{"compound": "ordered Bi2Se1.5Te1.5", "space_group": "No. 10", "method": "rev-vdW-DF2", "calculated band gap [eV]": 0.22}
{"compound": "ordered Cd0.25Zn0.75Te", "space_group": "No. 156", "system": "under biaxial strain of -2.4% in the (0001) plane", "method": "PBEsol", "calculated band gap [eV]": 0.83}
{"compound": "wurtzite beryllium telluride", "system": "under biaxial strain of -1.2% in the (0001) plane", "method": "GW (G₀W₀@LDA)", "calculated band gap [eV]": 3.02, "expt.": "unstrained BeTe (F-43m): band gap = 2.8 eV (indirect)"}
{"compound": "WMoS4", "system": "sheet", "method": "HSE06", "remark": "doubtful: the step to a band edge, which was taken from another method's bands, may not hold here", "calculated band gap [eV]": 0.25}
{"compound": "Ge1 Mg2 N4 Si1", "space_group": "No. 4", "system": "+1% equibiaxial strain in (010), other strain components zero", "method": "PBE+D3", "calculated band gap [eV]": 3.32}
{"compound": "C2 Hf1 Si1", "space_group": "No. 156", "method": "PW91", "calculated band gap [eV]": 0.90}
{"compound": "Al1 Ga1 Mg1 O4", "space_group": "No. 160", "system": "P = 9 GPa", "method": "HSE06", "calculated band gap [eV]": 5.08}
{"compound": "WTi2VO8", "space_group": "C2/m", "system": "+1% biaxial strain in the (010) plane, other dimensions held", "method": "PW91", "calculated band gap [eV]": 0.00}
{"compound": "calcium oxide (CaO)", "system": "free-standing 2D crystal", "method": "PW91", "remark": "doubtful", "calculated band gap [eV]": 3.68}
{"compound": "Co3 Cu1", "space_group": "No. 164", "system": "under biaxial strain of -0.75% in the (11-20) plane", "method": "PBEsol", "calculated band gap [eV]": 0.00}
{"compound": "TiSn2S2Se4", "space_group": "P3m1", "system": "+2% uniaxial strain along [11-20]", "method": "HSEsol", "remark": "doubtful: the step to a band edge, which was taken from another method's bands, may not hold here", "calculated band gap [eV]": 0.50}
{"compound": "La1 N2 O1 Ta1", "space_group": "No. 69", "system": "uniaxial strain ∥ [010]: +2%, transverse dimensions constant", "method": "HSE06@PBE", "calculated band gap [eV]": 1.74, "expt.": "unstrained La1 N2 O1 Ta1 (monoclinic perovskite, C2/m): band gap = 1.95 eV (powder, UV-vis diffuse reflectance)"}
{"compound": "ordered MgSe0.75S0.25", "space_group": "No. 221", "system": "+2.4% shear, axes [001] and [110]", "method": "PBE0@PBE", "calculated band gap [eV]": 3.33}
{"compound": "N3 Nb1 Ta1 Ti1", "space_group": "No. 44", "method": "r2SCAN", "calculated band gap [eV]": 0.00}
{"compound": "Ge2 Sb1 Te5 Y1", "space_group": "No. 156", "method": "HSE06@PBE", "calculated band gap [eV]": 0.76}
{"compound": "MgGeO3", "space_group": "P4mm", "method": "GW (G₀W₀@LDA)", "calculated band gap [eV]": 3.56, "expt.": "MgGeO3 (Pbca): optical gap = 5.68 eV (polycrystal, 295 K, diffuse reflectance)"}
{"compound": "InScSTe2", "system": "sheet, +2% biaxial strain in its plane", "method": "LAK", "calculated band gap [eV]": 0.82}
{"compound": "ordered Ge0.5Si0.5O2", "space_group": "No. 4", "system": "-1.5% equibiaxial strain in (001), other strain components zero", "method": "PBEsol", "calculated band gap [eV]": 4.14}
{"compound": "lithium bismuthate (LiBiO3)", "space_group": "No. 167", "system": "+2% equibiaxial strain in (0001), other strain components zero", "method": "PBEsol+D3", "calculated band gap [eV]": 0.31, "expt.": "unstrained LiBiO3 (Pccn): optical gap = 1.63 eV (diffuse reflectance)"}
{"compound": "Pb1 Sn1 Te2", "space_group": "No. 166", "method": "PBEsol0", "calculated band gap [eV]": 1.24}
{"compound": "As2 B5 P3", "space_group": "No. 160", "system": "under biaxial strain of +3% in the (0001) plane", "method": "PBE0", "calculated band gap [eV]": 2.44}
{"compound": "ordered Sn0.375Ge0.375Si0.25", "space_group": "No. 156", "method": "r2SCAN", "remark": "doubtful: the gap is so narrow that the bands may be crossed or inverted", "calculated band gap [eV]": 0.12}
{"compound": "Cu2 Nb1 Ti1", "space_group": "No. 25", "method": "WC", "calculated band gap [eV]": 0.00}
{"compound": "zirconia (ZrO2)", "space_group": "No. 137", "system": "+3% shear, axes [001] and [100]", "method": "GW (G₀W₀@PBE)", "calculated band gap [eV]": 5.48, "expt.": "unstrained ZrO2 (tetragonal, P42/nmc): band gap = 5.8 eV"}